{"compound": "orthorhombic V3Mn6AlGa2", "space_group": "No. 71", "method": "r2SCAN+rVV10", "remark": "doubtful", "net moment [μB per atom]": 1.1}
{"compound": "orthorhombic Fe2AlB2", "space_group": "No. 65", "expt.": "saturation moment per atom = 0.5 μB (orthorhombic AlFe2B2 type, powder, SQUID magnetometry)", "method": "r2SCAN meta-GGA", "net moment [μB per atom]": 0.6}
{"compound": "D03 Fe3Ga", "space_group": "No. 225", "system": "at a pressure of 2 GPa", "method": "DFT-LDA", "net moment [μB per atom]": 1.4}
{"compound": "RuCo3Ni2", "space_group": "P3m1", "method": "LAK", "net moment [μB per atom]": 1.3}
{"compound": "tetragonal Sc3Co2Pd", "space_group": "No. 123", "method": "HSE12", "net moment [μB per atom]": 0.1}
{"compound": "orthorhombic CoMo3", "space_group": "No. 71", "system": "under uniaxial strain of +1% in the [001] direction, other dimensions fixed", "method": "DFT (PBEsol)", "net moment [μB per atom]": 0.3}
{"compound": "orthorhombic monostrontium ruthenate (SrRuO3)", "space_group": "No. 74", "expt.": "SrRuO3 (orthorhombic distorted perovskite (GdFeO3 type), Pnma): saturation moment per atom = 0.28 μB (high-field magnetization)", "method": "r2SCAN+D3(BJ)-ATM", "net moment [μB per atom]": 0.4}
{"compound": "cubic NiIr7", "space_group": "No. 225", "method": "DFT (PBEsol)", "net moment [μB per atom]": 0.3}
{"compound": "orthorhombic iron digermanide (FeGe2)", "space_group": "No. 69", "method": "HSE06 hybrid DFT", "net moment [μB per atom]": 0.0}
{"compound": "monoclinic HfVI6", "space_group": "No. 12", "system": "+1.5% biaxial strain parallel to (0001)", "method": "DFT-LDA", "net moment [μB per atom]": 0.0}
{"compound": "tetragonal HfMnRu2", "space_group": "No. 123", "method": "optB86b-vdW", "net moment [μB per atom]": 0.8}
{"compound": "tetragonal PdNi2Al", "space_group": "No. 123", "system": "under uniaxial strain of -1.5% in the [001] direction, other dimensions fixed", "method": "DFT-LDA", "net moment [μB per atom]": 0.1}
{"compound": "cubic Hf2VW", "space_group": "No. 225", "system": "at the lattice parameters of Nb2VW", "method": "DFT-LDA", "net moment [μB per atom]": 0.2}
{"compound": "tetragonal Hf4CoAg", "space_group": "No. 123", "method": "HSE06 hybrid DFT", "net moment [μB per atom]": 0.2}
{"compound": "tetragonal CaCrMnP2", "space_group": "No. 119", "method": "r2SCAN meta-GGA", "remark": "doubtful: it relaxed to a cell whose proportions differ from the given one's by over 8%", "net moment [μB per atom]": 0.9}
{"compound": "Re2CoSn3", "space_group": "Cmmm", "system": "on the lattice of Mn2CoSn3", "method": "DFT-LDA", "net moment [μB per atom]": 0.0}